1. Si7C (#215): GFN1-xTB (tight binding) bulk modulus 106 GPa
2. YLaAl2O6 (#14): PBE computed smallest direct gap 3.400 eV
3. Si2GeO6 (#5): HSE06@PBE computed band gap 6.48 eV
4. Y2HfTiO7 (#12), C2/m ordered phase, 0% dissimilar pairs: MACE-MPA-0 (machine-learned potential) volume 15.9 Å³ per atom
5. M'-LuTaO4, +1.5% strain applied along the [010] axis: r2SCAN longest distance from Ta to its first shell of neighbours 2.193 Å, mean transverse strain -0.250 %
6. ZrN (P63/mmc), +1% uniaxial strain along [0001]: PBEsol (remark: without LO-TO splitting) top optical phonon 627 cm⁻¹
7. MgCdZn4O6 (#156): mBJ computed smallest direct gap 1.631 eV
8. sinoite (Si2N2O), +2.4% equibiaxial strain in (010): MACE-MPA-0 (machine-learned potential) volume 12.6 Å³ per atom [expt.: unstrained Si2N2O (Cmc21): volume 11.81 Å³/atom (diffraction)]